Compound; Space group; Case; Method; Remark; Result; experiment
tetragonal Ti₄CoAg; P4/mmm, No. 123; -; r2SCAN meta-GGA; -; "average DOS within approximately ±0.4 eV of the Fermi level 0.641 states/eV per atom; spin polarization near the Fermi level 6.46 %; largest atomic spin magnetic moment 1.171 μ_B"; -
rock salt CaSe; Fm-3m, No. 225; -; PET-MAD-S 1.6 (machine-learned potential); -; bulk modulus B0 51 GPa; bulk modulus = 51 GPa (equation of state)
tetragonal Hf₄ZrN₄; I4/m, No. 87; neutral point defect Hf_Zr, pure-element reservoirs, 36-atom supercell; HSE06 hybrid DFT; doubtful: it includes the strain energy of another functional's geometry; ΔEf 0.31 eV; -
orthorhombic KNaPdSe₂; Cmc2₁, No. 36; (110)-oriented surface, 10.7 Å slab; DFT (PBEsol); -; conduction band minimum below the vacuum level 3.66 eV; -
monoclinic Sr₃MgIn₂; P2/m, No. 10; -; r²SCAN+D3(BJ); -; average DOS within approximately ±0.4 eV of the Fermi level 0.631 states/eV per atom; -
monoclinic In₃GaAl₂N₆; C2, No. 5; (100)-oriented surface, 5.0 Å slab; r²SCAN+D3(BJ); -; theoretical energy gap 0.98 eV; -
tetragonal Mg₂Au₉Ag; P4/mmm, No. 123; -; HSEsol; -; average DOS within approximately ±0.4 eV of the Fermi level 0.239 states/eV per atom; -
monoclinic Ba₃Pd₂Zn₄; C2/m, No. 12; point defect Mg_Zn (next to 1 Pd and 2 Zn), 1/12 substitution; r²SCAN+rVV10; doubtful: it includes the strain energy of another functional's geometry; substitutional energy 0.47 eV; -
NbRu₃; -; slab model of the (0001) surface, roughly 9 angstroms thick; DFT (PBEsol); -; average DOS within approximately ±0.2 eV of the Fermi level 0.971 states/eV per atom; -
hexagonal Sr₂Mg₆Sn₃; P-62m, No. 189; (10-10)-oriented surface, 7.5 Å slab; DFT (PBEsol); doubtful; average DOS within approximately ±0.2 eV of the Fermi level 0.353 states/eV per atom; -
triclinic In₇GaSe₆S₂; P1, No. 1; neutral point defect V_Se (site 3 of 6), pure-element reservoirs, 32-atom supercell; rVV10; -; ΔEf 2.01 eV; -
orthorhombic Mg₃S₂Se; Immm, No. 71; (100)-oriented surface, 5.6 Å slab; HSE06 hybrid DFT; -; specific surface energy 1.04 J/m^2; -
CaFeO2Cl; C2/m; (100) surface, 9.4 Å film; DFT (PBEsol); not the ground state; WF 5.01 eV; -
rhombohedral CaZnSbH; R3m, No. 160; -; HSE06 hybrid DFT; -; "theoretical largest spacing between adjacent energy levels near the Fermi level 0.833 eV; theoretical energy of the lowest unoccupied state relative to the highest occupied state 0.833 eV"; -
rock-salt ZrN; Fm-3m; (110) surface, 9.7 Å film; MVS; -; average DOS within approximately ±0.2 eV of the Fermi level 0.361 states/eV per atom; -
CaZn₂GaSi; -; slab model of the (100) surface, ~8 Å thick, indexed on the ordered crystal's axes, outermost Ca replaced by Sr; DFT (PBEsol); -; WF 3.73 eV; -
tetragonal HoRu₂Ge₂; I4/mmm, No. 139; (100)-oriented surface, 4.2 Å slab; DFT (PBEsol); -; largest atomic spin magnetic moment 3.582 μ_B; -
rhombohedral InGaCrAlO₆; R3, No. 146; -; DFT-LDA; -; electron band mass 0.41 mₑ; -
La2AuAl7; P4mm; -; AM05; -; average DOS within approximately ±0.4 eV of the Fermi level 0.407 states/eV per atom; -
cubic VCr; Fd-3m, No. 227; -; r²SCAN+rVV10; -; enthalpy of formation 0.07 eV atom⁻¹; -
trigonal InCdTiCl₆; P312, No. 149; -; r2SCAN meta-GGA; -; net magnetization 0.11 μ_B/atom; -
ZrRu2Si2; I4/mmm; neutral Si-on-Zr antisite, 25-atom cell; r²SCAN+D3(BJ)-ATM; -; average DOS within approximately ±0.4 eV of the Fermi level 0.423 states/eV per atom; -
HfS3; P21/m; Cu substituting for S (site 1 of 3), 1 in 24; vdW-DF3-opt1; -; "theoretical largest spacing between adjacent energy levels near the Fermi level 0.635 eV; theoretical energy of the lowest unoccupied state relative to the highest occupied state 0.000 eV"; undoped HfS3 (monoclinic P2_1/m, P21/m): band gap = 2.45 eV (single crystal, UV-VIS absorption)
tetragonal SrAu₅Ga; I-4m2, No. 119; (100)-oriented surface, 7.1 Å slab; HSE06 hybrid DFT; -; average DOS within approximately ±0.2 eV of the Fermi level 0.241 states/eV per atom; -